When a 2D slab of molybdenum selenide (MoSe₂) is calculated with PW91, the electron affinity is 3.94 eV.
We ran DFT-PBE on the (112̄0) facet of Al5 As3 P2 (space group R3m) (8.0 Å film) and found that its mean distance to the nearest neighbour is 2.394 Å, its distance between the film's outermost nuclei is 6.620 Å and its shortest distance between two atoms is 2.336 Å.
We ran DFT-PBEsol on hexagonal close-packed Pb and found that its volume is 30.0 Å³ per atom. In experiments on Pb (P63/mmc), the volume is 29.31 Å³/atom (diffraction).
We ran DFT-r2SCAN on substitutional Si on the Al site (Si_Al) in gallium aluminum arsenide (GaAl₂As₃) (space group Imm2) (10% Si) and found that its calculated widest gap near the Fermi level is 1.692 eV and its calculated gap between filled and empty levels is 0.000 eV.
We ran DFT-r2SCAN on indium phosphide (InP) and found that its bulk modulus is 68 GPa. Experimentally, it has a bulk modulus of 71 GPa (from measured elastic constants).
When a neutral N interstitial in Ni (space group Fm-3m) (27-atom cell, from the pure elements) is calculated with SevenNet-l3i5 (machine-learned potential), the formation energy is 0.67 eV.
We ran r2SCAN+rVV10 on substitutional Zn on the Ga site (Zn_Ga) (site 2 of 2) in gallium aluminum arsenide (GaAlAs₂) (space group Cm) (1 in 9) and found that its substitution energy is 1.00 eV.
We ran HSEsol on yttrium gallium aluminum nitride (YGaAlN₃) (space group Cm) and found that its calculated widest gap near the Fermi level is 3.493 eV and its calculated gap between filled and empty levels is 3.493 eV.
We ran DFT (LDA) on the (112̄0) facet of sodium samarium sulfide (NaSmS₂) (space group R3̄m) (4.0 Å film) and found that its surface energy is 0.85 J/m².
When ScIn2Al3Mg3O12 (space group Cm) is calculated with SevenNet-0 (machine-learned potential), the shear modulus (Hill average) is 60.90 GPa, the Young's modulus (Hill average) is 161.4 GPa, the highest zone-centre vibration of the computed cell is 676.0 cm⁻¹, the energy of mixing from InAlMgO4 and ScAlMgO4 in the R3m structure is 8.144 meV/atom, the Poisson's ratio (Hill average) is 0.326 and the longitudinal speed of sound in a polycrystal is 7.400 km/s.
When the (100) surface of WCrSi4 (space group Cmmm) (6.6 Å film) is calculated with DFT (LDA) (remark: doubtful), the density of states within about 0.2 eV of the Fermi level is 0.746 states/eV per atom.
We ran HSE06@PBE on Ge3 Si1 (space group R3m) and found that its calculated widest gap near the Fermi level is 0.894 eV and its calculated gap between filled and empty levels is 0.894 eV.
When substitutional Si on the Ga site (Si_Ga) in calcite-type GaBO₃ (space group R3̄c) (1 in 8) is calculated with DFT-r2SCAN, the substitution energy is 1.78 eV.
When Li at a substitutional site (Li_C) (site 1 of 2) in 2H graphite (C) (2.08% Li) is calculated with DFT (LDA) (remark: doubtful: the cell's symmetry or starting geometry may have kept it from a lower structure), the net spin moment of the cell is 2.992 μB and the largest spin moment on one atom is 0.249 μB.
We ran DFT-PBEsol on Ge1 N4 Si2 (space group P2₁/m) and found that its lattice constant a is 7.742 Å, its lattice constant b is 2.965 Å, its lattice constant c is 7.772 Å, its density is 3.959 g/cm³, its mean distance to the nearest neighbour is 1.749 Å and its β of the conventional cell is 119.6 °.
We ran RPBE on the (100) facet of β-GaAlO₃ (5.8 Å film) (remark: doubtful: it includes the strain energy of another functional's geometry) and found that its surface energy is 0.53 J/m².
When neutral antisite Te on the Li sublattice (Te_Li) in lithium barium gallium telluride (Li₃BaGaTe₄) (space group P4̄3m) (36-atom cell) is calculated with DFT-PBEsol, the calculated gap between filled and empty levels is 0.000 eV.
We ran PBE+D3(BJ) on a 2D slab of indium gallium selenide (In₂GaSe₄) (space group P3m1) (2 layers) (remark: doubtful) and found that its work function is 4.14 eV.
We ran DFT-PBE on the (11-20) surface of HfSiC2 (space group R3m) (5.0 Å film) and found that its ionization energy is 3.69 eV.
When the (001) surface of RuPt4 (space group Immm) (6.9 Å film) is calculated with DFT-PBE, the density of states within about 0.2 eV of the Fermi level is 1.080 states/eV per atom.
We ran DFT-PBEsol on substitutional Cd on the Al site (Cd_Al) in Al1 As2 In2 Sb1 (space group P3m1) (1 in 4) and found that its lattice constant a is 4.322 Å, its lattice constant c is 10.70 Å, its mean distance from the doped site to its 4 nearest neighbours is 2.722 Å and its change in volume per atom is 0.978 %.
We ran DFT-PBEsol on the (110) facet of c-BN (12.8 Å film) and found that its calculated band gap is 2.40 eV. Measurements on bulk BN (cubic, F-43m) find a band gap of 6.4 eV.
When the (11-20) surface of MgCdZn2S4 (space group R3m) (5.9 Å film) is calculated with vdW-DF-cx, the calculated smallest direct gap is 2.716 eV.
We ran EAM (force field) on L10 PdNi (space group P4/mmm) and found that its elastic constant C44 is 79.22 GPa, its Poisson's ratio (Hill average) is 0.356, its longitudinal speed of sound in a polycrystal is 4.601 km/s, its transverse speed of sound in a polycrystal is 2.176 km/s and its elastic Debye temperature is 309.0 K.
When a (001)-oriented film of PdAl intermetallic (about 7 Å thick) is calculated with DFT-PBEsol, the work function is 4.52 eV.
We ran SCC-DFTB (tight binding) on the (0001) facet of 4H hexagonal Ag (4.7 Å film) and found that its surface energy is 1.04 J/m². In experiments on Ag (Fm-3m), the mean surface energy is 1.14 J/m² (crystal-vapor).
We ran PBEsol0 on Cd3S2Te (space group P3m1) (under -3% of biaxial strain in the (0001) plane (on the ordered crystal's own axes)) and found that its calculated widest gap near the Fermi level is 1.171 eV and its calculated gap between filled and empty levels is 1.171 eV.
When the (010) facet of indium gallium aluminum arsenide (InGa₂Al₂As₅) (space group Cm) (4.1 Å film) is calculated with DFT-PBE, the ionization energy is 5.37 eV.
We ran DFT-PBEsol on the (111) surface of L12 MnPt3 (space group Pm-3m) (11.2 Å film) and found that its mean distance to the nearest neighbour is 2.706 Å, its distance between the film's outermost nuclei is 8.977 Å and its shortest distance between two atoms is 2.680 Å.
We ran DFT-PBE on substitutional Te on the P site (Te_P) in Al2 As1 P1 (space group P3m1) (under +1.2% of biaxial strain in the (0001) plane, 1 in 9) and found that its substitution energy is 1.53 eV.
When the (0001) facet of Rb₃Bi intermetallic (space group P6₃/mmc) (5.8 Å film) is calculated with WC, the electron affinity is 0.83 eV.
When the (100) surface of WMo (space group C2/m) (8.9 Å film) is calculated with DFT-r2SCAN, the surface energy is 3.28 J/m².